First-principles data

According to MACE-MPA-0 (machine-learned potential), Co4HfZrSi4 [C2/m] has a lowest optical phonon at the zone centre (negative if imaginary) of 70.59 cm⁻¹.

According to r²SCAN, HfTi2V3N6 [C2/m] (-1% strain applied along the [001] axis) has a calculated band gap of 0.00 eV.

According to GFN1-xTB (tight binding), AgCu5I6 [Pm] has a hole mass (harmonic mean over directions) of 0.831 m_e.

Measurements on Ba2BiTaO6 (R-3) find a band gap of 3.2 eV (film, 40 nm, optical absorption). According to PBE, Ba2BiTaO6 [R-3] ((0001) plane strained biaxially by -1%) has a calculated smallest direct gap of 2.641 eV.

According to PBE, PbGe3SeSTe2 [Pm] has a calculated smallest direct gap of 0.473 eV.

At the PBEsol level, SnGeSi [P3m1] shows a lattice constant a of 4.142 Å, a lattice constant c of 20.55 Å, a density of 4.773 g/cm³ and a mean distance to the nearest neighbour of 2.487 Å.

At the PET-OMAD-S (machine-learned potential) level, HfW3Si8 [Cmmm] (remark: without LO-TO splitting) shows a top optical phonon of 395 cm⁻¹.

At the SevenNet-l3i5 (machine-learned potential) level, In2GaAlS5O [Cm] (-2.4% uniaxial strain along [010]) shows a volume of 19.8 Å³ per atom.

At the PBE level, CaCd2ZnO4 [Pm] ([010], [001] shear strain component = +2.4%) shows a calculated smallest direct gap of 0.697 eV.

At the PBEsol level, CdZnSSe [R3m] shows a volume of 23.4 Å³ per atom.

At the HSE06@PBE level, Li16TaNbP8O [R3] ((0001) plane strained biaxially by +1.5%) shows a calculated smallest direct gap of 2.601 eV.

According to MACE-MPA-0 (machine-learned potential), Cd5ZnS3Se3 [P3m1] has a volume of 27.1 Å³ per atom.